Compound	Space group	System	Theory	Remark	Result	experiment
RaErAuTe₃	No. 63	H in an interstitial position	the study of a defect (r2SCAN+rVV10, against HSE06's band edges)	-	energy of formation of the defect with the Fermi energy at the gap centre, in the growth limit that favours it 1.78 eV; formation energy of H_i⁺ at the VBM 1.34 eV	-
tetraphosphorus heptoxide (P₄O₇)	No. 14	-	an optimally tuned hybrid	-	computed bandgap energy 7.15 eV	-
Al₄Bi₃As	No. 121	-	r2SCAN+rVV10	-	D_calc 5.74 g cm⁻³; E_coh per atom 3.32 eV/atom	-
CNSOF5	Pnma	-	DD-r2SCANH	-	computed bandgap energy 8.96 eV	-
calcium tetraboride (CaB₄)	No. 127	(1 0 0) surface plane	r²SCAN	-	γ_surf 2.14 J/m²	-
TiMoS₃(1 0 1̄) surface	No. 11	-	RPBE	-	adsorption energy of atomic oxygen at the GGA-RPBE level 0.08 eV; adsorption energy of atomic carbon at the GGA-RPBE level 4.03 eV; RPBE adsorption energy difference E_ads(C) − E_ads(O) 3.946 eV	-
Ni₃PdGe₄(1 0 2̄) surface	No. 11	non-spin-polarized	r²SCAN	-	γ_surf 1.39 J/m²	-
In₂Ta₂NbSe₆	No. 155	-	r2SCAN+rVV10	-	E_f -0.82 eV/atom	-
AgHg₂InS₄	No. 8	-	the study of doping limits (r2SCAN+rVV10, against HSE06's band edges)	-	E_CBM − E_pin for n-type doping -0.121 eV; VBM-referenced Fermi energy at the hole-doping limit 0.51 eV	-
Ag₂Te₂S(2 0 1̄) surface	No. 12	-	r2SCAN+rVV10	-	γ_surf 0.35 J/m²	-
ZnTeO₄	No. 13	Hg atom occupying a Zn lattice site	the study of a defect (r2SCAN, against HSE06's band edges)	-	energy of formation of the defect with the Fermi energy at the gap centre, in the growth limit that favours it 1.03 eV	-
MgRh₇	No. 225	H in an interstitial position	r²SCAN	-	H–host binding energy for a single guest atom 0.06 eV; ΔV_rel(H_i) 2.5 Å3; change in total cell magnetisation on addition of one hydrogen atom 0.00 μB	-
HfSn₉O₂₀	No. 12	-	the study of doping limits (r2SCAN, against HSE06's band edges)	-	E_CBM − E_pin for n-type doping -1.93 eV; VBM-referenced Fermi energy at the hole-doping limit 0.60 eV; doping limit (lesser of n-type and p-type) -1.93 eV	-
gallium vanadate (GaVO₄)	No. 63	(1 1 2) surface plane	r2SCAN+U+rVV10	-	ionization potential 8.11 eV	-
Rh₃₆PtSn₂₃	No. 146	-	r²SCAN	-	magnetic moment per atom 0.00 μB per atom	-
Sc₄GaS₂(1 3 1) surface	No. 63	-	r²SCAN	-	γ_surf 1.13 J/m²	-
MgHg2Cd2Te5	Cm	-	r2SCAN+rVV10	-	E_f -0.47 eV/atom	-
barium dititanate (BaTi₂O₅)	No. 5	-	HSE	-	computed smallest direct band-gap energy Eg,dir 4.23 eV	-
tetragonal Nb₃Si	-	S in an interstitial position	r²SCAN	-	S–host binding energy for a single guest atom 0.20 eV; ΔV_rel(S_i) 15.6 Å3; change in total cell magnetisation on addition of one sulfur atom 0.00 μB	-
SrAl₂Sb₂O₇	No. 148	-	HSE	-	computed smallest direct band-gap energy Eg,dir 4.76 eV; bandgap calculated with spin–orbit coupling (SOC) 4.44 eV	-
Zr₄Os₇Ge₆	No. 229	-	r²SCAN	-	volume per atom 16.0 Å³ per atom	-
KC₃O₄N₃	No. 12	-	r2SCAN+rVV10	-	magnetic moment per atom 0.00 μB per atom	-
cadmoselite (cadmium selenide)	-	-	r2SCAN+rVV10	-	volume per atom 28.4 Å³ per atom	volume 28.05 Å³/atom (diffraction)
Ba2La2Se5	Cmce	(001) surface	r²SCAN	-	γ_surf 0.56 J/m²	-
Nd4SmN4	C2/m	(101) surface	r²SCAN	-	WF 2.22 eV	-
NbNiGe(2 1 0) surface	No. 62	non-spin-polarized	r²SCAN	-	γ_surf 1.97 J/m²	-
Pd₂MnSn(1 1 0) surface	No. 225	-	r²SCAN	-	WF 4.45 eV	-
ZnBeTe₂	No. 122	-	r2SCAN+rVV10	-	E_f -0.49 eV/atom	-
Ni₃Ga	No. 194	-	r²SCAN	the magnetic order is undecided	magnetic moment per atom 0.00 μB per atom	Ni3Ga (Pm-3m): saturation moment per atom 0.122 μB (doped with 1 at.% Fe; printed per Fe atom, magnetization)
K₃Au₄(0 2 1) surface	No. 63	-	r²SCAN	-	WF 2.18 eV	-
NdCo2B2	I4/mmm	(001) surface, no spin	r²SCAN	-	γ_surf 1.82 J/m²	-
V4O7	P-1	-	r2SCAN+U	-	volumetric strain ΔV/V0 due to filling with Li 1.7 %; V_avg for Li intercalation 1.94 V; decomposition energy after filling with lithium (negative if stable) 34 meV per atom; lithium atoms accommodated per host formula unit 0.5; mean lithium binding energy at interstitial sites 1.94 eV	-